{"compound": "willemite-II Si3N4", "system": "neutral missing silicon atom (V_Si), N-rich case, periodic cell with 28 atoms", "method": "DFT-PBEsol", "defect formation energy [eV]": 8.07}
{"compound": "fcc Ir", "space_group": "Fm-3m", "system": "(001) surface, 7.7 Å film", "method": "DFT-PBE", "E_vac − EF [eV]": 5.60, "experiment": "work function = 5.67 eV (fcc, single crystal, (001) face)"}
{"compound": "In3As2Sb(100) slab", "space_group": "I-4m2, No. 119", "system": "8.8 Å thick layer", "method": "DFT-HSE06", "ionisation energy [eV]": 5.06}
{"compound": "C15 Laves phase BaPd2", "space_group": "Fd-3m, No. 227", "method": "RPBE", "average DOS within approximately ±0.4 eV of the Fermi level [states/eV per atom]": 0.302}
{"compound": "CsFe2As2(101) slab", "space_group": "I4/mmm, No. 139", "system": "10.8 Å thick layer", "method": "DFT-PBEsol", "E_vac − EF [eV]": 3.77, "experiment": "CsFe2As2 (122-type iron arsenide, I4/mmm): work function = 1.3 eV ((001) face, photoemission spectroscopy)"}
{"compound": "Na6S5O", "space_group": "P31m, No. 157", "system": "neutral missing sulfur atom (V_S) (site 2 of 3), pure-element reservoirs, 36-atom supercell", "method": "DFT (LDA)", "remark": "doubtful: it includes the strain energy of another functional's geometry", "defect formation energy [eV]": 0.83}
{"compound": "GeSSe", "space_group": "P3m1, No. 156", "system": "2D form, 3-layer-thick film", "method": "DFT (LDA)", "remark": "doubtful", "E_vac − EF [eV]": 5.70}
{"compound": "SnGe2Sb6S3Te9", "space_group": "Cm, No. 8", "system": "neutral tellurium antisite on the antimony site (Te_Sb) (site 2 of 4), 42-atom simulation cell", "method": "DFT-r2SCAN", "computed HOMO-LUMO energy gap ΔEHL [eV]": 0.000}